Computed values

1. InZn<sub>3</sub>AgS<sub>5</sub> [#1], substitutional Sb impurity at the S site (Sb<sub>S</sub>) (site 2 of 10), on 1 of 20 sublattice sites: HSEsol calculated largest energy gap near the Fermi level 1.110 eV, calculated energy gap between occupied and unoccupied states 1.110 eV, total spin magnetic moment of the cell 1 μB, largest atomic spin magnetic moment 0.429 μB
2. ilmenite-type zinc metasilicate [#148]: v2-sregTM calculated largest energy gap near the Fermi level 4.168 eV, calculated energy gap between occupied and unoccupied states 4.168 eV
3. ordered NaNbSe<sub>1.5</sub>S<sub>0.5</sub> [#156], neutral native S interstitial (S<sub>i</sub>), supercell of 32 atoms: HSE06 calculated largest energy gap near the Fermi level 0.962 eV, calculated energy gap between occupied and unoccupied states 0.962 eV
4. BiTl<sub>2</sub>NaI<sub>6</sub> [#146], substitutional Se impurity at the I site (Se<sub>I</sub>) (site 1 of 2), on 1 of 18 sublattice sites: LDA calculated largest energy gap near the Fermi level 1.749 eV, calculated energy gap between occupied and unoccupied states 0.124 eV
5. Rb2Ni3S4 [Fmmm], neutral S-on-Ni antisite (site 2 of 2), 36-atom cell: GW (G0W0@PBEsol) calculated largest energy gap near the Fermi level 1.692 eV, calculated energy gap between occupied and unoccupied states 1.692 eV
6. ordered W<sub>0.25</sub>Mo<sub>0.75</sub>S<sub>0.75</sub>Se<sub>1.25</sub> [#6], substitutional Te impurity at the Se site (Te<sub>Se</sub>) (site 4 of 5), on 1 of 10 sublattice sites: GW (G0W0@r2SCAN) calculated largest energy gap near the Fermi level 1.242 eV, calculated energy gap between occupied and unoccupied states 1.242 eV
7. trigonal GST-147, substitutional Sc impurity at the Sb site (Sc<sub>Sb</sub>) (site 1 of 2), on 1 of 12 sublattice sites: rVV10 calculated largest energy gap near the Fermi level 0.351 eV, calculated energy gap between occupied and unoccupied states 0.351 eV; vs measured: GeSb4Te7 (amorphous): optical gap = 0.5 eV (film, optical transmission)
8. monocalcium aluminate [#11], substitutional Sn impurity at the Al site (Sn<sub>Al</sub>) (site 1 of 2), on 1 of 8 sublattice sites: HSE06 calculated largest energy gap near the Fermi level 3.642 eV, calculated energy gap between occupied and unoccupied states 1.145 eV, total spin magnetic moment of the cell 1 μB, largest atomic spin magnetic moment 0.171 μB
9. ordered PbS<sub>0.5</sub>Se<sub>0.25</sub>Te<sub>0.25</sub> [#5], neutral Te-on-Pb antisite (Te<sub>Pb</sub>) (next to 3 S, 1 Se and 2 Te), supercell of 32 atoms: revTPSS calculated largest energy gap near the Fermi level 0.234 eV, calculated energy gap between occupied and unoccupied states 0.234 eV
10. ullmannite-type IrSbSe, substitutional Sn impurity at the Sb site (Sn<sub>Sb</sub>), on 1 of 8 sublattice sites: HSE06 calculated largest energy gap near the Fermi level 1.716 eV, calculated energy gap between occupied and unoccupied states 0.000 eV
11. ordered Sc<sub>0.125</sub>Ga<sub>0.5</sub>Al<sub>0.375</sub>N [#8], neutral vacant Al site (Va<sub>Al</sub>) (site 1 of 3), supercell of 32 atoms: M06-SX (remark: doubtful: the cell, or its vacuum, may be too small for this result) calculated largest energy gap near the Fermi level 2.513 eV, calculated energy gap between occupied and unoccupied states 2.513 eV, total spin magnetic moment of the cell 1 μB, largest atomic spin magnetic moment 0.394 μB
12. SrSiO3 [Pna21]: PBEsol calculated largest energy gap near the Fermi level 4.474 eV, calculated energy gap between occupied and unoccupied states 4.474 eV
13. brownmillerite-type dicalcium aluminate, substitutional Ge impurity at the Al site (Ge<sub>Al</sub>) (4-fold site), on 1 of 8 sublattice sites: r2SCAN+D3(BJ)-ATM calculated largest energy gap near the Fermi level 1.332 eV, calculated energy gap between occupied and unoccupied states 1.021 eV
14. Al<sub>4</sub>Ga<sub>2</sub>P<sub>3</sub>As<sub>3</sub> [#6]: r2SCAN+rVV10 calculated largest energy gap near the Fermi level 1.566 eV, calculated energy gap between occupied and unoccupied states 1.566 eV
15. GeHfO<sub>3</sub> [#160]: r²SCAN calculated largest energy gap near the Fermi level 4.029 eV, calculated energy gap between occupied and unoccupied states 4.029 eV
16. ScGa2AlN4 [Amm2], Se substituting for N (next to 1 Al, 2 Ga and 1 Sc), 1 in 16: PBEsol calculated largest energy gap near the Fermi level 1.856 eV, calculated energy gap between occupied and unoccupied states 0.000 eV
17. GaIn<sub>2</sub>Se<sub>3</sub> [#12]: HSE03 calculated largest energy gap near the Fermi level 1.534 eV, calculated energy gap between occupied and unoccupied states 1.534 eV
18. delafossite AgAlO2 [R-3m]: HSEsol calculated largest energy gap near the Fermi level 2.769 eV, calculated energy gap between occupied and unoccupied states 2.769 eV; vs measured: optical gap = 3.6 eV (powder, diffuse reflectance)
19. ilmenite nickel titanate [#148], substitutional Au impurity at the Ti site (Au<sub>Ti</sub>), on 1 of 8 sublattice sites: SCAN0 (remark: doubtful: the run may have ended in a false, metastable or unconverged electronic or spin state) calculated largest energy gap near the Fermi level 1.367 eV, calculated energy gap between occupied and unoccupied states 0.000 eV
20. ordered AgIn<sub>0.5</sub>Ga<sub>0.5</sub>Te<sub>2</sub> [#121], neutral vacant Te site (Va<sub>Te</sub>), supercell of 32 atoms: HSE12 calculated largest energy gap near the Fermi level 1.211 eV, calculated energy gap between occupied and unoccupied states 1.211 eV; vs measured: AgIn0.5Ga0.5Te2 (alloy, I-42d): band gap = 1.16 eV (film, 295 K, optical absorption edge)
21. YHBrI [#187]: HSE06+D3(BJ) calculated largest energy gap near the Fermi level 3.915 eV, calculated energy gap between occupied and unoccupied states 3.915 eV
22. In<sub>2</sub>GeSiO<sub>7</sub> [#8]: HSE06 calculated largest energy gap near the Fermi level 4.265 eV, calculated energy gap between occupied and unoccupied states 4.265 eV
23. calcite-type iron borate: HSE06 calculated largest energy gap near the Fermi level 3.603 eV, calculated energy gap between occupied and unoccupied states 3.603 eV, largest atomic spin magnetic moment 4.244 μB; vs measured: ordered moment = 4.7 μB (for Fe, at 77 K)
24. KNa2VO4 [I-42m], Cs substituting for Na, 1 in 8: HSE06 calculated largest energy gap near the Fermi level 5.549 eV, calculated energy gap between occupied and unoccupied states 5.549 eV
25. ZrTi2GeO8 [Cm], neutral Ti interstitial, 36-atom cell: r²SCAN calculated largest energy gap near the Fermi level 1.794 eV, calculated energy gap between occupied and unoccupied states 0.367 eV
26. H2MnPCO6 [C2/m], Cd substituting for Mn, 1 in 4: HSE06 calculated largest energy gap near the Fermi level 4.470 eV, calculated energy gap between occupied and unoccupied states 4.470 eV, total spin magnetic moment of the cell 15 μB, largest atomic spin magnetic moment 4.481 μB
27. ReCa<sub>2</sub>LiO<sub>6</sub> [#12], neutral vacant O site (Va<sub>O</sub>) (2-fold site), supercell of 40 atoms: PBE0-1/3 calculated largest energy gap near the Fermi level 1.867 eV, calculated energy gap between occupied and unoccupied states 0.995 eV, total spin magnetic moment of the cell 2 μB, largest atomic spin magnetic moment 0.461 μB
28. Zn<sub>2</sub>SnCdO<sub>4</sub> [#6], substitutional In impurity at the Cd site (In<sub>Cd</sub>), on 1 of 4 sublattice sites: HSE06+D3(BJ) (remark: doubtful) calculated largest energy gap near the Fermi level 0.815 eV, total spin magnetic moment of the cell 0.000 μB, largest atomic spin magnetic moment 0.000 μB
29. Ca2GeS4 [P21]: GW (G0W0@r2SCAN) calculated largest energy gap near the Fermi level 4.252 eV, calculated energy gap between occupied and unoccupied states 4.252 eV
30. SrCuInS3 [Cmcm], I substituting for S (5-fold site), 1 in 18: AM05 calculated largest energy gap near the Fermi level 0.388 eV, calculated energy gap between occupied and unoccupied states 0.000 eV
31. Ruddlesden-Popper barium orthostannate [#139], substitutional Nb impurity at the Sn site (Nb<sub>Sn</sub>), on 1 of 5 sublattice sites: DD-RSH-CAM calculated largest energy gap near the Fermi level 3.342 eV, calculated energy gap between occupied and unoccupied states 2.811 eV, total spin magnetic moment of the cell 1 μB, largest atomic spin magnetic moment 0.560 μB
32. strontium stannate [#74]: DD-RSH-CAM calculated largest energy gap near the Fermi level 4.924 eV, calculated energy gap between occupied and unoccupied states 4.924 eV; vs measured: SrSnO3 (Pnma): band gap = 4.0 eV (approximate value)